DFT results

* AlB2-type yttrium disilicide: MS2 V/N 18.8 Å³/atom [observed: volume 17.71 Å³/atom (diffraction)]
* zinc-blende InP in F-43m, +0.75% biaxial strain in the (111) plane: PET-OMAD-S (machine-learned potential) V/N 25.7 Å³/atom [observed: unstrained InP (F-43m): volume 25.03 Å³/atom (diffraction)]
* cubic cadmium selenide in F-43m, +1.6% equibiaxial strain in (111): Stillinger-Weber (force field) V/N 28.3 Å³/atom [observed: unstrained CdSe (P63mc): volume 28.05 Å³/atom (diffraction)]
* α-Sn in Fd-3m, at 4 GPa: AM05 V/N 32.5 Å³/atom [observed: Sn (Fd-3m) at ambient pressure: volume 34.19 Å³/atom (diffraction)]
* tetragonal AlMo3 in P4/mmm: EAM (force field) (remark: doubtful: it relaxed to a cell whose proportions differ from the given one's by over 8%) V/N 16.0 Å³/atom
* tetragonal Zr2Ni in I4/mcm, 3 GPa: PBE V/N 18.0 Å³/atom [observed: Zr2Ni (I4/mcm) at ambient pressure: volume 18.47 Å³/atom (diffraction)]
* tetragonal ordered Cd0.75Hg0.25S in P-4m2: PET-OMAD-S (machine-learned potential) V/N 24.9 Å³/atom
* ZrCl2 in Fm-3m: PBEsol V/N 20.0 Å³/atom [observed: ZrCl2 (R3m): volume 21.33 Å³/atom (diffraction)]
* antifluorite potassium telluride: PBE V/N 46.5 Å³/atom [observed: volume 45.15 Å³/atom (diffraction)]
* K4ICl3 in Pm-3m: PET-OMAD-S (machine-learned potential) V/N 34.3 Å³/atom
* L12 ScGa3 in Pm-3m: WC V/N 16.7 Å³/atom [observed: volume 17.17 Å³/atom (diffraction)]
* half-Heusler niobium iron antimonide: LDA V/N 16.7 Å³/atom
* tetragonal TiWAl2 in P4/mmm: PBEsol V/N 15.4 Å³/atom
* D03 LaMg3: r2SCAN V/N 26.4 Å³/atom [observed: volume 26.16 Å³/atom (diffraction)]
* half-Heusler VCoSn in F-43m: LDA V/N 15.3 Å³/atom
* hcp Re in P63/mmc, -1.5% biaxial strain in the (10-10) plane: PET-MAD-S 1.6 (machine-learned potential) V/N 14.4 Å³/atom [observed: unstrained Re (P63/mmc): volume 14.71 Å³/atom (diffraction)]
* Ti2AlC MAX phase, 10 GPa: LDA V/N 12.5 Å³/atom
* spinel cadmium thioaluminate: PET-OMAD-S (machine-learned potential) V/N 19.2 Å³/atom [observed: CdAl2S4 (I-4): volume 22.82 Å³/atom (diffraction)]
* rhombohedral ordered Sc0.5Al0.5N in R-3m: PBEsol V/N 9.7 Å³/atom
* rhombohedral lithium nitrate in R-3c: PBE+D4 V/N 9.9 Å³/atom
* rhombohedral ordered Ga0.5Al0.5N in R-3m, ε_[0001] = +0.8%, uniaxial: PBEsol V/N 8.9 Å³/atom
* B1 cesium fluoride, 2 GPa: PET-MAD-S 1.6+D3(BJ) (machine-learned potential) V/N 25.0 Å³/atom [observed: CsF (Fm-3m) at ambient pressure: volume 27.11 Å³/atom (diffraction)]
* tetragonal zirconium difluoride in I4/mmm: PET-OMat-S (machine-learned potential) V/N 13.8 Å³/atom
* rock-salt HfC in Fm-3m, +0.5% biaxial strain in the (110) plane: PBE V/N 12.6 Å³/atom
* CrB-type NbB in Cmcm: BLYP V/N 12.0 Å³/atom [observed: volume 11.39 Å³/atom (diffraction)]
* NaTl-type lithium aluminide, +1% equibiaxial strain in (001): r2SCAN V/N 16.1 Å³/atom
* 3R-copper aluminum oxide, -1% equibiaxial strain in (0001): rigid-ion Morse (force field) V/N 9.7 Å³/atom [observed: unstrained CuAlO2 (R-3m): volume 10.04 Å³/atom (diffraction)]
* EuGe2-type calcium disilicide: PET-OMat-S (machine-learned potential) V/N 21.4 Å³/atom [observed: volume 22.25 Å³/atom (diffraction)]
* CuAl5 in P2/m: MACE-MPA-0 (machine-learned potential) V/N 15.5 Å³/atom
* beta-cristobalite silica in I-42d, ε_[001] = +2%, uniaxial: PET-OMAD-S+D3(BJ) (machine-learned potential) V/N 14.5 Å³/atom [observed: unstrained SiO2 (P3221): volume 12.56 Å³/atom (diffraction)]
* rhombohedral KYSe2 in R-3m: PET-OMat-S (machine-learned potential) V/N 29.6 Å³/atom
* Ti2Li in I4/mmm: LDA V/N 16.9 Å³/atom